Simulation summary

ScTeS (Cmcm), temperature: 300, mass of: S, mass: 127.6 | Boltzmann equation in r2SCAN+rVV10, with S's mass set to 127.6 (remark: without scattering by electrons; metallic, and in good metals electrons carry most of the heat; the lattice part leaves out scattering by electrons, so may be too high) | lattice thermal conductivity along b at 300 K by the Boltzmann equation in r2SCAN, with one element's mass changed: 2.35 W/(m K) | lattice thermal conductivity along c at 300 K by the Boltzmann equation in r2SCAN, with one element's mass changed: 8.80 W/(m K)
ordered Hg<sub>0.2</sub>Cd<sub>0.8</sub>Te (R3m), temperature: 300, mass of: Hg, mass: 112.4 | Boltzmann equation in r2SCAN, with Hg's mass set to 112.4 | share of the lattice thermal conductivity that is tunnelling between modes at 300 K by the Boltzmann equation in r2SCAN, with one element's mass changed: 6.33 % | share of the heat-carrying phonons' scattering that is by four-phonon collisions at 300 K by the Boltzmann equation in r2SCAN, with one element's mass changed: 36.5 % | free path beyond which half of the heat is carried at 300 K by the Boltzmann equation in r2SCAN, with one element's mass changed: 61.8 nm | lattice thermal conductivity along a at 300 K by the Boltzmann equation in r2SCAN, with one element's mass changed: 2.13 W/(m K) | lattice thermal conductivity along b at 300 K by the Boltzmann equation in r2SCAN, with one element's mass changed: 2.13 W/(m K) | lattice thermal conductivity along c at 300 K by the Boltzmann equation in r2SCAN, with one element's mass changed: 2.15 W/(m K)
MgSnO<sub>3</sub> (R3c) | r2SCAN+rVV10 | formation energy: -2.38 eV/atom
tetragonal LiBO<sub>2</sub> | HSE06 | theoretical least direct gap: 9.29 eV; vs experiment: LiBO2 (P21/c): optical gap 7.56 eV (vacuum-UV transmission cutoff)
monoclinic NaNiO<sub>2</sub> | r2SCAN+U (remark: without scattering by spins) | lattice thermal conductivity along a at 300 K by the Boltzmann equation in r2SCAN+U: 13.19 W/(m K) | lattice thermal conductivity along b at 300 K by the Boltzmann equation in r2SCAN+U: 30.25 W/(m K) | lattice thermal conductivity along c at 300 K by the Boltzmann equation in r2SCAN+U: 8.61 W/(m K) | lattice thermal conductivity in its best direction at 300 K by the Boltzmann equation in r2SCAN+U: 30.25 W/(m K) | mean lattice thermal conductivity with one isotope of each element at 300 K by the Boltzmann equation in r2SCAN+U: 17.59 W/(m K)
Y2Se3 (Fddd), (103) surface | r2SCAN+rVV10 | surface energy: 0.61 J/m2
Mg2ZnTe3 (Cc), temperature: 300, mass of: Zn, mass: 24.3 | Boltzmann equation in the hybrid HSE06, with Zn's mass set to 24.3 | mean lattice thermal conductivity at 300 K by the Boltzmann equation in HSE06, with one element's mass changed: 12.89 W/(m K) | lattice thermal conductivity in its best direction at 300 K by the Boltzmann equation in HSE06, with one element's mass changed: 13.88 W/(m K) | lattice thermal conductivity in its worst direction at 300 K by the Boltzmann equation in HSE06, with one element's mass changed: 11.78 W/(m K) | ratio of the best direction's lattice thermal conductivity to the worst's at 300 K by the Boltzmann equation in HSE06, with one element's mass changed: 1.18 | mean lattice thermal conductivity with one isotope of each element at 300 K by the Boltzmann equation in HSE06, with one element's mass changed: 13.42 W/(m K) | mean width of the phonons, as a share of their frequency, at 300 K by the Boltzmann equation in HSE06, with one element's mass changed: 0.90 %
TbSnO3Cl (C2/m) | r2SCANh (remark: 4f levels left out) | theoretical least direct gap: 4.98 eV | theoretical band gap with spin-orbit coupling: 4.93 eV
CdSnAsP (Cc), (010) surface plane, alternative slab cut | r²SCAN | surface energy: 0.63 J/m2
Cu<sub>2</sub>BeSiTe<sub>4</sub> (I-42m) | r2SCAN+rVV10 | net magnetic moment: 0.00 μB/atom
Zr4Zn2N (Fd-3m) | r²SCAN | density: 7.03 g/cm³ | energy above competing phases: 28 meV/atom | cohesive energy: 5.14 eV/atom | states at Fermi level: 0.73 per eV per atom
HgSnS<sub>3</sub> (P2<sub>1</sub>/m) | r2SCAN+rVV10 | net magnetic moment: 0.00 μB/atom
V6MoMn (R-3m) | r²SCAN | shear modulus: 74 GPa | Young's modulus: 192 GPa
MgAs<sub>4</sub> (P4<sub>1</sub>2<sub>1</sub>2) | r²SCAN | lattice thermal conductivity along a at 300 K by the Boltzmann equation in r2SCAN: 3.26 W/(m K) | lattice thermal conductivity along b at 300 K by the Boltzmann equation in r2SCAN: 3.26 W/(m K) | lattice thermal conductivity along c at 300 K by the Boltzmann equation in r2SCAN: 2.45 W/(m K) | free path beyond which half of the heat is carried at 300 K by the Boltzmann equation in r2SCAN: 43.3 nm | mean lattice thermal conductivity with one isotope of each element at 300 K by the Boltzmann equation in r2SCAN: 3.01 W/(m K) | share of the heat-carrying phonons' scattering that is by four-phonon collisions at 300 K by the Boltzmann equation in r2SCAN: 6.7 %
P<sub>2</sub>TeSe<sub>2</sub> (C2/m), (401) surface plane | r2SCAN+rVV10 | surface energy: 0.21 J/m2
CdGeP<sub>2</sub> chalcopyrite, start: r²SCAN | GW (G0W0 from r2SCAN) | theoretical band gap: 1.86 eV; vs experiment: band gap 1.8 eV (0 K)
SrAg<sub>4</sub>Cd (Cmmm) | r²SCAN | net magnetic moment: 0.00 μB/atom
CaMg<sub>3</sub>O<sub>4</sub> (Imm2) | r²SCAN | density: 2.97 g/cm³ | energy above competing phases: 163 meV/atom | cohesive energy: 5.19 eV/atom
WMoB (Fmmm) | r2SCAN, with independent particles | film's extinction coefficient k at 193 nm: 2.64 | film's refractive index n at 193 nm: 2.12 | thickness for an optical density of 3 at 193 nm: 40 nm
Ca3Cu2(AsO4)4 (P1) | AMSET without the carriers' screening of phonons (r2SCAN's bands fitted to HSE06's, with spin-orbit coupling) | mobility of electrons at 900 K by AMSET: 0.0 cm²/(V s) | peak power factor with electrons at 900 K by AMSET: 0.0 μW/(cm K²) | Seebeck coefficient with 10¹⁹ electrons per cm³ at 900 K by AMSET: -571 μV/K | peak figure of merit with electrons at 900 K for an assumed lattice: 0.00 | mobility of electrons at 900 K by AMSET along the second-best axis: 0.0 cm²/(V s) | rate at which polar phonons scatter electrons in the pure crystal at 900 K: 799.3 per ps
Ti<sub>3</sub>Rh<sub>2</sub>In<sub>3</sub> (P-62m) | linear response in r2SCAN | electron-phonon coupling λ: 0.28
SrLa5In6 (Immm), (001) surface | r²SCAN | work function: 3.08 eV
Sc4Ir3 (R-3m) | r2SCAN+D4 | density: 9.75 g/cm³ | energy above competing phases: 24 meV/atom | states at Fermi level: 0.59 per eV per atom
Ba<sub>2</sub>La<sub>2</sub>O<sub>5</sub> (Pbam), (001) surface plane | r²SCAN | surface energy: 0.71 J/m2